| crystal | space group | system | functional | lattice constant a [Å] | lattice constant b [Å] | lattice constant c [Å] | density [g/cm³] | mean distance to the nearest neighbour [Å] | shortest distance from O to its first shell of neighbours [Å] | experimental value |
|---|---|---|---|---|---|---|---|---|---|---|
| titania-II | Pbcn | biaxial ε_∥ = -2%, (100) plane | LDA | 4.607 | 5.337 | 4.756 | 4.536 | 1.855 | 1.855 | TiO2 (Pbcn): a = 4.531, b = 5.501, c = 4.906 Å (powder, on the paper's own axes); unstrained TiO2 (TiO2 II (α-PbO2 type), Pbcn): density 4.329 g/cm³ |